First-principles data

Formula & Symmetry & Case & Functional & Computed band gap [eV] & experimental value \\
\hline
Na$_{3}$BiO$_{4}$ & P2/c, #13 & - & PBE+D3 & 1.04 & band gap 2.61 eV (monoclinic, powder) \\
Co$_{2}$C & Pnnm, #58 & - & RPBE & 0.00 & - \\
Pb5S4Se & R-3m & (11-20) surface, 8.4 Å film & GGA-PBEsol & 1.20 & - \\
WS2 & P63/mmc & sheet, 2 layers & HSE03 & 1.79 & WS2 (monolayer, P63/mmc): optical gap 1.97 eV (monolayer, photoluminescence) \\
ZrSnTe4 & P2/m & - & RPBE & 0.00 & - \\
Mg4ZnO5 & - & (100) film, about 9 Å thick ({211} on the underlying cubic axes), with Sn for the outermost Mg & GGA-PBEsol & 0.75 & - \\
SnSiO$_{4}$ & Cmmm, #65 & - & HSE06@PBE & 3.66 & - \\
ZrGe$_{3}$O$_{8}$ & P2/m, #10 & - & GGA-PBE & 0.99 & - \\
W3MoS4Te3Se & Pm & - & GW (G0W0@PBE) & 1.01 & - \\
NiCu & C2/m & (100) surface, 4.0 Å film & vdW-DF-C09 & 0.00 & - \\
Rb2AgInBr6 & Fm-3m & - & HSE06 hybrid DFT & 1.16 & - \\
Sb$_{2}$STe$_{2}$ & C2/m, #12 & 2D sheet, 2-layer-thick film & r2SCAN+D3(BJ) & 0.47 & - \\
ZrGeSi$_{4}$N$_{8}$ & Pm, #6 & - & HSE06@PBE & 4.00 & - \\
LiC & Immm & (100) surface, 5.4 Å film & HSE06@PBE & 4.55 & - \\
HfTiO4 & P2/c & (001) surface, 5.1 Å film & HSE06 hybrid DFT & 4.52 & HfTiO4 (orthorhombic, Pbcn): optical gap 3.42 eV (film, as deposited, indirect allowed transition, XPS Hf:Ti 0.48:0.52, optical absorption) \\
Pb$_{4}$Te$_{3}$Se & Pm$\bar{3}$m, #221 & - & GGA-PBE & 0.21 & - \\